DFT results

At the PBE+D3(BJ) level, SnReS<sub>4</sub> (space group P-6m2, hexagonal) shows an atomic volume of 19.6 Å^3/atom. At the PET-MAD-S 1.6 (machine-learned potential) level, In<sub>2</sub>NAs (space group R3m, rhombohedral) shows an atomic volume of 21.4 Å^3/atom. According to PBE, Ga4P3As (space group Amm2) (at 3 GPa) (remark: doubtful) has a conduction-band effective mass of 0.15 m_0. According to rev-vdW-DF2, VWS₂Se₂ (space group P3m1, no. 156) has an enthalpy of formation of -0.82 eV per atom. At the PBE+D3(BJ) level, Hf<sub>5</sub>S<sub>6</sub>Se<sub>2</sub>Te<sub>2</sub> (space group Cm, monoclinic) (+2% uniaxial strain along [100]) shows a longest Hf bond length in the first coordination shell of 2.895 Å and an average Poisson strain of -0.656 %. At the HSE06@PBE level, Rb<sub>3</sub>NbO<sub>8</sub> (space group I-42m, tetragonal) (-1.5% biaxial strain in the (100) plane) shows a theoretical minimum direct band gap of 5.368 eV. According to LDA, GaAlPSb (space group R3m, rhombohedral) has an atomic volume of 23.9 Å^3/atom. According to SevenNet-l3i5 (machine-learned potential), BaPbZr<sub>2</sub>O<sub>6</sub> (space group Pmm2, orthorhombic) has an incompressibility of 125 GPa. According to PBEsol, a sheet of Pd2TeSeS2 (-1% biaxial strain in its plane) (remark: doubtful: it includes the strain energy of another functional's geometry) has an energy relative to the unstrained structure of -2.704 meV atom⁻¹. At the PBEsol level, Sc2InGaO6 (space group R3) (+3% uniaxial strain along [1-100], other dimensions held) shows an energy relative to the unstrained structure of 9.428 meV atom⁻¹ and a stress along the uniaxial loading direction (positive for tension) of 8.638 GPa. According to PBE, ordered Na<sub>0.25</sub>Li<sub>1.75</sub>O (space group Cm, monoclinic) has an atomic volume of 9.5 Å^3/atom. At the LDA level, BiSbSTe<sub>2</sub> (space group R3m, rhombohedral) (-2% biaxial strain in the (0001) plane) (remark: doubtful: the gap is so narrow that the bands may be inverted) shows a conduction-band effective mass of 0.11 m_0. According to PBE, ScGaN2 (space group R-3m) has an incompressibility of 201 GPa. According to PBE, cubic scandium mononitride has an atomic volume of 11.5 Å^3/atom. Experiment gives ScN (Fm-3m) a volume of 10.94 Å³/atom (diffraction). According to r2SCAN, WCoCuAl (space group P4mm, tetragonal) (+2% uniaxial strain along [100]) has a length of lattice vector c of 6.386 Å, a density of 10.88 g/cm^3, an average nearest-neighbor distance ⟨d<sub>NN</sub>⟩ of 2.467 Å, a minimum distance from Cu to its nearest neighbors of 2.474 Å, a longest Cu bond length in the first coordination shell of 2.853 Å and an average Poisson strain of -0.735 %. According to GFN1-xTB (tight binding), cupric bromide (space group P4/mmm, tetragonal) has an electronic density of states near the Fermi level (within about 0.2 eV) of 0.507 states/eV per atom, a mean Fermi speed of 4.109 10⁵ m/s, a single-crystal elastic constant C11 of 152.0 GPa, a single-crystal elastic constant C12 of 46.25 GPa, a single-crystal elastic constant C13 of 1.65 GPa and a single-crystal elastic constant C33 of 21.36 GPa. At the PBE level, In<sub>2</sub>GaAlO<sub>6</sub> (space group R3, rhombohedral) shows an atomic volume of 11.0 Å^3/atom. According to PBE, ZrTi3O8 (space group Cm) (+3% shear strain between [001] and [010]) (remark: doubtful: the cells may differ in a second way, such as a distortion that only some of them made, so their differences needn't come from the stated change) has an energy relative to the unstrained structure of 1.486 meV atom⁻¹. At the PET-OMat-S (machine-learned potential) level, MoReS<sub>2</sub>Se<sub>2</sub> (space group P3m1, trigonal) (remark: doubtful: it includes the strain energy of another functional's geometry) shows an enthalpy of formation of -0.47 eV per atom. At the PET-OMAD-S+D3(BJ) (machine-learned potential) level, Cs<sub>2</sub>HF (space group R-3m, rhombohedral) (-1.2% uniaxial strain along [0001]) (remark: without LO-TO splitting) shows a highest optical phonon frequency at Γ of 676 1/cm. At the LDA level, Cu<sub>3</sub>AgI<sub>4</sub> (space group P-43m, cubic) shows an atomic volume of 27.6 Å^3/atom. At the MACE-MPA-0 (machine-learned potential) level, CuIn2O4 (space group Fd-3m) (remark: without LO-TO splitting) shows a highest optical phonon frequency at Γ of 476 1/cm. At the PBE level, ferroelectric LiNbO3 (space group R3c) (-0.75% biaxial strain in the (0001) plane) shows a cell parameter a of 5.147 Å, a length of lattice vector c of 14.06 Å, a density of 4.564 g/cm^3, an average nearest-neighbor distance ⟨d<sub>NN</sub>⟩ of 1.918 Å, a minimum distance from Nb to its nearest neighbors of 1.883 Å and a longest Nb bond length in the first coordination shell of 1.883 Å. In experiments on unstrained LiNbO3 (ferroelectric, R3c), a = 5.15, c = 13.863 Å (single crystal, hexagonal axes). In experiments on unstrained LiNbO3 (trigonal, R3c), the density is 4.64 g/cm³ (X-ray density). At the PET-MAD-S 1.6 (machine-learned potential) level, Y<sub>3</sub>AlN<sub>4</sub> (space group Cmmm, orthorhombic) (Imma order) shows an enthalpy of formation of -1.64 eV per atom.